Calculated properties

Crystal; Space group; Case; Theory; Remark; Result; experimental value
O₂₈Ta₃TcThY₁₁; #3; -; r²SCAN; -; bulk modulus 158 GPa; -
LiCoC4O4; P-43m; (111) surface, no spin; r²SCAN; -; surface energy 0.2 J/m2; -
magnesium hafnium tin iodide (Mg₂HfSn₃I₁₄); #1; -; G0W0 with spin-orbit coupling; -; calculated band gap 3.0 eV; -
CaMg2Zr3N6; P-3m1; -; r²SCAN; -; magnetic moment 0.0 μB/atom; -
CsTb3Cu8Ge8; P4/mmm; -; r²SCAN; 4f levels left out; calculated band gap 0.0 eV; -
lanthanum rhenium oxide (La₄Re₆O₁₉); #197; (110) face; r2SCAN+rVV10; -; surface energy 1.5 J/m2; -
AlAsMgS₄Zn₃; #1; P on the S site (P_S); the study of a defect (r2SCAN, against HSE06's band edges, with one trapped carrier's self-interaction removed); -; defect's formation energy in mid-gap, under the growth that favours it 0.61 eV; -
Fe-Co-Al compound Fe₃CoAl₄; #123; (001) face; r²SCAN; -; surface energy 2.5 J/m2; -
As₃Se₆Y₇; #148; -; HSE06; -; calculated band gap 1.0 eV; -
CuGa2TaN4; Pmn21; -; r²SCAN; -; volume 12 Å³/atom; -
chalcopyrite Ga2AsP; I-42d; -; a fit to the RPA's screening (on r2SCAN's bands); -; inverse range of the screening 1.22 Å⁻¹; -
ilmenite NaNbO₃; -; -; PBEsol; -; volume 13 Å³/atom; volume = 12.83 Å³/atom (diffraction)
BaBi₄KPtRh₃; #2; (010) face; r2SCAN+rVV10; -; work function 3.7 eV; -
α-CrO₄Sr₂; #139; -; r2SCAN+U; -; "density 5.29 g/cm³; energy above competing phases 8 meV/atom"; -
cobalt aluminum oxide (Co₃Al₅O₁₂); #146; (01-18) face, non-spin-polarized; r²SCAN; may be polar; surface energy 2.6 J/m2; -
zinc beryllium oxide (Zn₃BeO₄); #121; -; HSE06; -; calculated least direct gap 3.39 eV; -
Hf4Zr8C8S5; R3m; (0001) surface; r²SCAN; -; surface energy 0.0 J/m2; -
yttrium molybdenum oxide (Y₂Mo₃O₁₂); #60; -; r²SCAN; -; volume 17 Å³/atom; Y2Mo3O12 (P-421m): volume = 16.54 Å³/atom (293 K, diffraction)
sodium erbium palladium oxide (NaErPd₆O₈); #200; -; r²SCAN; -; formation energy -1.3 eV/atom; -
barium mercury selenide (Ba₂HgSe₂); #63; (001) face; r²SCAN; -; surface energy 0.1 J/m2; -
Mg-Ni-Pt-Zn compound MgNiPt₄Zn₄; #2; (001) face; PET-MAD; -; adsorption energy of whole H2 by a learned potential, which relaxed the structures -0.08 eV; -
sodium copper antimonide (Na₂CuSb); #63; -; HSE06 with spin-orbit coupling; -; "excess of the least direct gap over the band gap by HSE06 with spin-orbit coupling 0.28 eV; narrowing of HSE06's band gap by spin-orbit coupling 0.03 eV"; -
sodium magnesium gallium telluride (NaMg₂GaTe₄); #121; -; r2SCAN+rVV10; -; magnetic moment 0.0 μB/atom; -
neodymium aluminum nitride (Nd₂AlN₃); #15; -; r²SCAN; 4f moments left out; magnetic moment 0.0 μB/atom; -